DFT results

- beta-Mg2V2O7: r²SCAN+rVV10 cell volume per atom 11.9 A^3/atom [expt.: volume = 12.13 Å³/atom (diffraction)]
- C4H6N2S2Sn (space group Pmmn), at 4 GPa: r²SCAN+D3(BJ) cell volume per atom 11.4 A^3/atom [expt.: C4H6N2S2Sn (Pmmn) at ambient pressure: volume = 13.92 Å³/atom (174 K, diffraction)]
- Y3GaO6 (space group Cmc2_1), (001) plane strained biaxially by -1%: PET-MAD-S 1.6 (machine-learned potential) cell volume per atom 13.1 A^3/atom
- Ag3InP2O8 (space group C2/m), (001) plane strained biaxially by +1.5%: r²SCAN cell volume per atom 12.7 A^3/atom
- SrNiRuGe2 (space group I-4m2), (100) plane strained biaxially by -1.6%: PBEsol cell volume per atom 17.7 A^3/atom
- Rb5RhSeO2 (space group P4/mmm): PBEsol cell volume per atom 31.6 A^3/atom
- Ca2Fe2Pb2C (space group C2/m): PBEsol cell volume per atom 19.8 A^3/atom
- RaVF6 (space group R-3m): r²SCAN cell volume per atom 14.8 A^3/atom
- TaRh (space group Pmma): PBEsol cell volume per atom 15.4 A^3/atom
- MoP2 (space group Cmc2_1): PBEsol cell volume per atom 14.4 A^3/atom
- CsCl-type NpTe: r²SCAN cell volume per atom 27.8 A^3/atom
- Zr2TiS4Se2 (space group P3m1), +2% uniaxial strain along [11-20]: HSE06+D3 cell volume per atom 23.2 A^3/atom
- Ir3PtCu2Al10 (space group Amm2): PBEsol cell volume per atom 14.0 A^3/atom
- C6I2N4S2 (space group P2_1/c), at 6 GPa: HSE06+D3 cell volume per atom 14.3 A^3/atom
- Chevrel-phase Mo3Te4, under uniaxial strain of -1% in the [0001] direction: PBEsol cell volume per atom 24.7 A^3/atom [expt.: unstrained Mo3Te4 (R-3): volume = 24.94 Å³/atom (293 K, diffraction)]
- IrPd5 (space group C2/m): PBEsol cell volume per atom 14.5 A^3/atom
- RbNaZnTe2 (space group C2/c): MACE-MPA-0 (machine-learned potential) cell volume per atom 36.2 A^3/atom
- GaSiO3 (space group P-31m): MACE-MPA-0 (machine-learned potential) cell volume per atom 11.8 A^3/atom
- Pd3Al (space group Fm-3m): optB86b-vdW cell volume per atom 14.7 A^3/atom
- Ga5N4Sb (space group R3m): r²SCAN+rVV10 cell volume per atom 14.5 A^3/atom
- Zr2Ni4GaSb (space group P-3m1), under uniaxial strain of +1% in the [1-100] direction: HSE06 cell volume per atom 15.1 A^3/atom
- stillwellite-type BaBPO5: LDA cell volume per atom 12.3 A^3/atom [expt.: volume = 12.77 Å³/atom (diffraction)]
- CaZrO3 (space group P4/mbm): HSE06 cell volume per atom 13.2 A^3/atom [expt.: CaZrO3 (Pm-3m): volume = 12.99 Å³/atom (diffraction)]
- TiPdGeSi (space group Pmn2_1): optPBE-vdW cell volume per atom 15.7 A^3/atom
- VMo2TaSe8 (space group P3m1): rev-vdW-DF2 cell volume per atom 20.8 A^3/atom
- VSn2PtS8 (space group P2/m), -3.6% uniaxial strain along [100]: r²SCAN+rVV10 cell volume per atom 20.5 A^3/atom
- Ba2BiAsO2Te3 (space group Cm): r²SCAN cell volume per atom 29.5 A^3/atom
- CdHg2Te3 (space group Cmc2_1): PBEsol cell volume per atom 34.5 A^3/atom
- Pb2Zn4SSe5 (space group Cm): PET-MAD-S 1.6 (machine-learned potential) cell volume per atom 26.4 A^3/atom
- TiNbN2 (space group P4/mmm), (001) plane strained biaxially by +0.8%: vdW-DF-cx cell volume per atom 10.3 A^3/atom
- V2Ru (space group P-3m1): r²SCAN+rVV10 cell volume per atom 13.1 A^3/atom
- TaNb3Mo3Al (space group R3), (11-20) plane strained biaxially by -1.5%: MACE-MPA-0 (machine-learned potential) cell volume per atom 16.8 A^3/atom